[GGA-PBE] S [P3121], Bi substituting for S, 1 in 27: total spin moment ms of the cell = 1 μ_B, maximum site-projected spin moment = 0.382 μ_B
[HSEsol] m-ZrO₂(001), 10.6-Å-thick slab (remark: doubtful: the cells may differ in a second way, such as a distortion that only some of them made, so their differences needn't come from the stated change): E_vac − E_VBM = 8.23 eV
[MEAM (force field)] Al₃Co(111) [Pm3̄m], 8.6-Å-thick slab: surface energy γ = 1.15 J/m2
[HSE] tetragonal PbTiO₃ [P4mm]: computed E_gap = 3.26 eV
[optB86b-vdW] body-centered cubic Mo(110), 11.2-Å-thick slab: DOS near EF (about ±0.2 eV) = 0.849 states/eV per atom
[PET-OMat-S (machine-learned potential)] ScGaAl2N4 [Pmm2]: E_f = -1.04 eV per atom
[PBEsol+D3(BJ)] Mg4ZnHg3Se2Te6 [Cm]: effective mass of electrons = 0.08 mₑ
[GGA-PBE] Hf₂TiVO₈ [Cm] (remark: doubtful): effective mass of electrons = 2.77 mₑ
[GGA-PBEsol] CaC2-type LaC₂, neutral interstitial O (Oᵢ), 24-atom supercell: DOS near EF (about ±0.4 eV) = 0.260 states/eV per atom
[AM05] hexagonal CdTe(101̄0), 12.1-Å-thick slab (remark: doubtful: it includes the strain energy of another functional's geometry): surface energy γ = 0.20 J/m2
[GGA-PBEsol] Ti2Mo2CN [Imm2]: E_f = -0.69 eV per atom
[GGA-PBEsol] Au₂O₃(010) [Fdd2], 12.8-Å-thick slab: E_vac − E_VBM = 6.54 eV
[GGA-PBE] Ca₄P₂O(100) [I4/mmm], 9.0-Å-thick slab: surface energy γ = 0.78 J/m2
[GGA-PBE] ScAlO₃ [R3c]: static dielectric constant = 15.9
[GGA-PBE] Pb₄S₃Se(112̄0) [R3̄m], 4.3-Å-thick slab: surface energy γ = 0.17 J/m2
[revPBE] Rh₂SbSe₈ [P1̄] (remark: doubtful: it includes the strain energy of another functional's geometry): E_f = -0.13 eV per atom
[PBE+rVV10L] CrCTe [Pmn2₁], N dopant on a C site (N_C), x_N = 25%: DOS near EF (about ±0.4 eV) = 0.435 states/eV per atom, near-EF spin polarization = 54.59 %, total spin moment ms of the cell = 9.777 μ_B, maximum site-projected spin moment = 2.656 μ_B
[MACE-MPA-0 (machine-learned potential)] Al₂TaNbO₈ [Pnc2], neutral Al-site vacancy (V_Al) (site 2 of 2), 48-atom simulation cell, with respect to the elemental phases: defect formation enthalpy ΔHf = 11.41 eV
[r²SCAN] Ir₂PtCu₂Al₃ [Cmm2], Fe dopant on a Pt site (Fe_Pt), on 1 of 4 sublattice sites: DOS near EF (about ±0.4 eV) = 0.375 states/eV per atom, near-EF spin polarization = -6.87 %, total spin moment ms of the cell = 3.306 μ_B, maximum site-projected spin moment = 3.083 μ_B
[LDA] ZrTiN2 [P4/mmm], neutral O interstitial, 32-atom cell, from the pure elements (remark: doubtful: it includes the strain energy of another functional's geometry): defect formation enthalpy ΔHf = -1.35 eV
[GGA-PBE] InI [Cmcm], (001) surface, 11.7 Å film: E_vac − E_VBM = 5.26 eV
[CHGNet 0.3.0 (machine-learned potential)] L12 Pd3Fe [Pm-3m], (111) surface, 11.0 Å film: surface energy γ = 0.85 J/m2
[GGA-PBEsol] In3PAs2 [Pmm2]: E_f = -0.19 eV per atom
[RPBE] H₂MnO₂, neutral O-site vacancy (V_O) in a sheet, 35-atom supercell (remark: not the ground state): total spin moment ms of the cell = 35 μ_B, maximum site-projected spin moment = 4.647 μ_B
[r2SCAN+D3(BJ)] MoSeS [C2/m], sheet, 1 layer: computed E_gap = 1.69 eV; vs lab value: MoSeS (P3m1): band gap = 1.96 eV (film, 1 layer, 13 K, scanning tunnelling spectroscopy)
[GGA-PBE] Ba2GaTaO6 [P4/mmm], neutral H interstitial, 30-atom cell, from the pure elements (remark: doubtful: it includes the strain energy of another functional's geometry): defect formation enthalpy ΔHf = 1.40 eV
[BLYP] Li₃Bi [Immm]: mean atomic volume = 19.6 Å^3/atom
[r2SCAN+D3(BJ)] ScAlSe₃ [P3m1], Pb dopant on an Al site (Pb_Al), on 1 of 7 sublattice sites: length of lattice vector a = 3.898 Å, c-axis lattice parameter = 9.574 Å, average bond length at the dopant site (4 nearest neighbors) = 2.827 Å, relative change in volume per atom = 3.197 %
[LDA] CaI₂(001) [Pnnm], 4.5-Å-thick slab: electron affinity (EA) = 3.00 eV
[SevenNet-l3i5 (machine-learned potential)] TiSiN₂O [Cc]: frequency of the lowest Γ-point optical mode (negative values denote imaginary frequencies) = 130.2 cm-1
[r2SCAN+D3(BJ)] In₂SeS [R3m], two-dimensional crystal, number of layers: 4 (remark: doubtful): E_vac − E_VBM = 6.14 eV
[PBE+D3(BJ)] InGaSSe [R3m], two-dimensional crystal, number of layers: 2: hole conductivity effective mass (directional harmonic mean) = 2.619 mₑ